{"formula": "FePtAgCu", "sg": "I4̄m2", "xc": "GGA-PBEsol", "mass density [g cm⁻³]": 12.77, "avg. NN distance rNN [Å]": 2.652, "a [Å]": 3.920, "c [Å]": 7.147, "mean distance between the silver site and the 12 closest atoms [Å]": 2.692}
{"formula": "C₁₄H₈Se₂", "sg": "P2₁/c", "case": "external pressure of 3 GPa", "xc": "r2SCAN+rVV10+SOC", "theoretical band-gap energy [eV]": 2.36}
{"formula": "Mn6BGe2", "sg": "P-62m", "case": "+0.5% uniaxial strain along [11-20]", "xc": "GGA-PBEsol", "average volume per atom [Å3/atom]": 11.1}
{"formula": "FeIr₃", "sg": "Pm3̄m", "case": "using the UIr₃ cell parameters", "xc": "HISS", "DOS within ~0.2 eV of EF [states/eV per atom]": 0.628, "spin polarisation in the vicinity of the Fermi level [%]": -41.40, "maximum local spin moment [Bohr magnetons]": 3.859}
{"formula": "Ta5Fe", "sg": "Cmmm", "case": "spins alternating (010) planes", "xc": "GGA-PBEsol", "DOS within ~0.4 eV of EF [states/eV per atom]": 0.941, "maximum local spin moment [Bohr magnetons]": 0.359, "E − EFM (reference started ferromagnetic) [meV per Fe atom]": -5.29}
{"formula": "Pt₅InGe", "sg": "P4/mmm", "xc": "MACE-MPA-0 (machine-learned potential)", "Voigt–Reuss–Hill shear modulus [GPa]": 55.79, "E_Hill [GPa]": 152.5, "C11 [GPa]": 252.0, "C12 [GPa]": 170.0, "C13 [GPa]": 158.0, "C33 [GPa]": 244.8}
{"formula": "Hf₂Ni₂AlAs", "sg": "I4̄2d", "case": "uniaxially strained by -1% along [001]", "xc": "PBEsol+DMFT", "maximum long-time d-shell magnetic moment in the paramagnetic phase [Bohr magnetons]": 0.024, "maximum short-time (τ = 0) d-shell moment [Bohr magnetons]": 1.012}
{"formula": "9R-barium metasilicate", "case": "biaxially strained by +1.5% in the (0001) plane", "xc": "r²SCAN", "CBM effective mass [m_0]": 0.41}
{"formula": "CsPbBr₃ (cesium lead bromide)", "sg": "Amm2", "xc": "DFT-LDA", "average volume per atom [Å3/atom]": 37.0, "lab value": "CsPbBr3 (Pnma): volume 39.83 Å³/atom (diffraction)"}
{"formula": "Co₃Al₂", "sg": "P4/mmm", "case": "biaxially strained by +1% in the (001) plane", "xc": "PBEsol+DMFT", "maximum long-time d-shell magnetic moment in the paramagnetic phase [Bohr magnetons]": 1.554, "maximum short-time (τ = 0) d-shell moment [Bohr magnetons]": 1.859}
{"formula": "Fe₂CoNiB₄", "sg": "Amm2", "case": "biaxially strained by +0.5% in the (010) plane", "xc": "GGA-PBEsol", "DOS within ~0.2 eV of EF [states/eV per atom]": 0.387, "spin polarisation in the vicinity of the Fermi level [%]": -9.89, "maximum local spin moment [Bohr magnetons]": 0.688, "energy relative to the unstrained structure [meV/atom]": 0.578, "average of the two in-plane principal stresses (tension taken as positive) [GPa]": 2.303}
{"formula": "ScIn₃S₆", "sg": "R3̄", "case": "+1% biaxial (101̄0) strain at constant perpendicular cell length", "xc": "HSE", "theoretical lowest direct bandgap [eV]": 2.074}